Formula, Space group, Case, Functional, Remark, Result, measured
elpasolite Cl6Cs2LiY, Fm-3m, "Rb_Cs, 1 out of 8", PBEsol, -, calculated maximum bandgap in the neighbourhood of the Fermi energy 4.850 eV; calculated ε(lowest unoccupied) − ε(highest occupied) 4.850 eV, undoped Cl6Cs2LiY (Fm-3m): band gap = 7.5 eV (estimate from optical spectroscopy)
Ba2O6ScTa, P4/mmm, "H_i^0, 30-atom host supercell", HSEsol, -, calculated maximum bandgap in the neighbourhood of the Fermi energy 1.680 eV; calculated ε(lowest unoccupied) − ε(highest occupied) 1.680 eV; total magnetic moment per cell 1 μ_B; maximum atom-resolved spin moment 0.343 μ_B, "undoped Ba2O6ScTa (Fm-3m): band gap = 4.66 eV (powder, diffuse reflectance)"
Ge2N4Sn, Cc, "Fe_Ge (site 2 of 2), 12.5% Fe-doped", HSE06, doubtful, calculated maximum bandgap in the neighbourhood of the Fermi energy 1.084 eV, -
S2Sr, I4/mcm, -, revTPSS, -, calculated maximum bandgap in the neighbourhood of the Fermi energy 1.519 eV; calculated ε(lowest unoccupied) − ε(highest occupied) 1.519 eV, "S2Sr (C2/c): band gap = 2.47 eV (nanostructure, diffuse reflectance)"
ordered AlSeCl0.5Br0.5, Pmm2, "at a (001) biaxial strain of -1.2%, indices referred to the ordered structure's axes", PBE0@PBE, -, calculated maximum bandgap in the neighbourhood of the Fermi energy 2.541 eV; calculated ε(lowest unoccupied) − ε(highest occupied) 2.541 eV, -
GeLi2O4Zn, Pc, -, HSE06@PBE, -, calculated maximum bandgap in the neighbourhood of the Fermi energy 5.052 eV; calculated ε(lowest unoccupied) − ε(highest occupied) 5.052 eV, -
ordered Cd0.25Zn0.75O, P3m1, "V_O^0 (site 3 of 4), 32-atom host supercell", PBE+D4, -, calculated maximum bandgap in the neighbourhood of the Fermi energy 0.567 eV; calculated ε(lowest unoccupied) − ε(highest occupied) 0.567 eV, "Cd0.25Zn0.75O (alloy, P63mc): band gap = 2.46 eV (film, near-band-edge luminescence)"
Ge5Si3, P3m1, "neutral Ge-on-Si antisite (site 2 of 3), 32-atom cell", PBE, -, calculated maximum bandgap in the neighbourhood of the Fermi energy 0.296 eV; calculated ε(lowest unoccupied) − ε(highest occupied) 0.296 eV, -
Cl6CoIr, -, two-dimensional (2D) nanosheet, HSE06, -, calculated maximum bandgap in the neighbourhood of the Fermi energy 2.336 eV; calculated ε(lowest unoccupied) − ε(highest occupied) 2.336 eV, -
ordered Mg0.4Cd0.2Zn0.4O, Cm, -, HSE06@PBE, -, calculated maximum bandgap in the neighbourhood of the Fermi energy 1.880 eV; calculated ε(lowest unoccupied) − ε(highest occupied) 1.880 eV, -
C7Si, P-42m, "B_Si, biaxial ε∥ = -1% on (001), doping level 1/4", r2SCAN, -, calculated maximum bandgap in the neighbourhood of the Fermi energy 2.934 eV; calculated ε(lowest unoccupied) − ε(highest occupied) 0.000 eV, -
Cd6SSe2Te3, P3m1, -, HSE06@PBE, -, calculated maximum bandgap in the neighbourhood of the Fermi energy 0.863 eV; calculated ε(lowest unoccupied) − ε(highest occupied) 0.863 eV, -